Task: estimate the PET-OMat-S (machine-learned potential) result for CaLiN [#62].
Answer: volume 14 Å3/atom

Task: estimate the PBE result for GaInCu2O4 [#164] (-1.2% biaxial strain parallel to (0001)).
Answer: volume 13 Å3/atom

Task: estimate the SevenNet-0 (machine-learned potential) result for AlGaIn2As4 [#160] (ε_[0001] = -1.5%, uniaxial).
Answer: volume 26 Å3/atom

Task: estimate the PET-OMat-S (machine-learned potential) result for Gd2SeP [R-3m].
Answer: volume 24 Å3/atom

Task: estimate the WC result for titanium orthosilicate (TiSiO4) [#5] (+0.5% biaxial strain parallel to (001)).
Answer: volume 21 Å3/atom

Q: What does PET-MAD-S 1.6 (machine-learned potential) give for B2 ruthenium aluminide (-1.5% biaxial strain parallel to (111))?
A: The volume is 13 Å3/atom.
Experimentally, unstrained RuAl (Pm-3m) has a volume of 13.39 Å³/atom (diffraction).

Q: What does GFN1-xTB (tight binding) give for karrooite (MgTi2O5) [Cmcm]?
A: The volume is 10 Å3/atom.
Experiment gives MgTi2O5 (Cmcm) a volume of 11.37 Å³/atom (diffraction).

Task: estimate the LDA result for TiKPCl [#160].
Answer: volume 21 Å3/atom

Q: What does PBEsol give for Al8Cu3Pt2Co3 [#25]?
A: The volume is 13 Å3/atom.

Task: estimate the LAK result for InAlN2 [P3m1].
Answer: volume 13 Å3/atom

Task: estimate the PBE result for Co3Zr3GeSi2 [#189].
Answer: volume 15 Å3/atom

Task: estimate the rVV10 result for α-magnesium chloride [#166].
Answer: volume 22 Å3/atom
When it is measured, the volume is 21.88 Å³/atom (diffraction).

Task: estimate the SevenNet-0 (machine-learned potential) result for C40 CrSi2 [P6222].
Answer: volume 12 Å3/atom
In the lab, CrSi2 (P6222) shows a volume of 12.02 Å³/atom (diffraction).

Q: What does PBEsol give for zinc-blende cadmium selenide [#216]?
A: The volume is 28 Å3/atom.
Measurements on CdSe (P63mc) find a volume of 28.05 Å³/atom (diffraction).

Q: What does PBEsol give for CuPt-type GaInAs2 (+2.4% biaxial strain parallel to (0001))?
A: The volume is 26 Å3/atom.

Q: What does PET-OMat-S+D3(BJ) (machine-learned potential) give for In6S2Se3Te4 [#8]?
A: The volume is 29 Å3/atom.